DFT results

Ta2O5 (Pmmn, no. 59), Sn_{Ta} defect, 12.5% Sn
functional: DFT-PBEsol
theoretical width of the largest electronic gap close to E_F: 2.189 eV
theoretical HOMO-LUMO gap: 0.000 eV
experiment: undoped Ta2O5 (phase not stated): band gap 4.0 eV (approximate)

wolframite-type MoNiO4
functional: WC
remark: not the ground state
theoretical width of the largest electronic gap close to E_F: 0.345 eV
theoretical HOMO-LUMO gap: 0.345 eV
experiment: band gap 1.7 eV (polycrystal, 295 K, optical reflectance edge)

ordered Cd0.2Zn0.8O (I-4, no. 82), N_{O} defect (next to 1 Cd and 3 Zn), 1 in 15
functional: DD-RSH-CAM
theoretical width of the largest electronic gap close to E_F: 2.704 eV
theoretical HOMO-LUMO gap: 2.704 eV
total spin moment m_s of the cell: 1 Bohr magnetons
highest spin moment of any atom: 0.665 Bohr magnetons

BiAgFr2I6 (Fm-3m, no. 225), Ge_{Bi} defect, 1 in 4
functional: MS-B86bl
remark: doubtful
theoretical width of the largest electronic gap close to E_F: 0.458 eV

LiCl (P63/mmc, no. 194), H_{i}^{0} defect, 48-atom cell
functional: DFT-HSE06
remark: doubtful
theoretical width of the largest electronic gap close to E_F: 3.451 eV
experiment: undoped LiCl (rock salt, Fm-3m): band gap 9.4 eV (mostly low-temperature values)

TaAgRb2S4 (P-1, no. 2), P_{S} defect, 1 in 16
functional: DFT-HSE06
theoretical width of the largest electronic gap close to E_F: 1.867 eV
theoretical HOMO-LUMO gap: 1.361 eV
total spin moment m_s of the cell: 1 Bohr magnetons
highest spin moment of any atom: 0.414 Bohr magnetons

palmierite-type V2Sr3O8, In_{Sr} defect (10-fold site), 1 in 6
functional: DFT-HSE06
remark: doubtful
theoretical width of the largest electronic gap close to E_F: 1.821 eV
total spin moment m_s of the cell: 0.500 Bohr magnetons
highest spin moment of any atom: 0.239 Bohr magnetons
experiment: undoped V2Sr3O8 (rhombohedral, R-3m): optical gap 3.85 eV (fundamental absorption boundary, optical absorption)

ordered Cd0.25Zn0.75Te (P1, no. 1), Al_{Cd} defect, 1 in 4
functional: DFT-r2SCAN
theoretical width of the largest electronic gap close to E_F: 1.530 eV
theoretical HOMO-LUMO gap: 0.000 eV

BeSrSbH (P3m1, no. 156)
functional: DFT-r2SCAN
theoretical width of the largest electronic gap close to E_F: 1.741 eV
theoretical HOMO-LUMO gap: 1.741 eV

Zn2Hg2Cd3S7 (Cm, no. 8), Bi_{Hg} defect (site 1 of 2), 1 in 6
functional: DFT-HSE06
theoretical width of the largest electronic gap close to E_F: 1.442 eV
theoretical HOMO-LUMO gap: 0.000 eV

Ru2SrO6 (P-31m, no. 162), Mn_{Ru} defect, 1 in 6
functional: DFT-r2SCAN
remark: doubtful: the moment doesn't fit the electron count, so bands are partly filled on this k-mesh
theoretical width of the largest electronic gap close to E_F: 0.716 eV
theoretical HOMO-LUMO gap: 0.000 eV
experiment: undoped Ru2SrO6 (P-31m): band gap 0.4 eV (single crystal, 10 K, Ru L3 RIXS)

MoNb2O8 (P1, no. 1)
functional: RS-DDH
theoretical width of the largest electronic gap close to E_F: 3.549 eV
theoretical HOMO-LUMO gap: 3.549 eV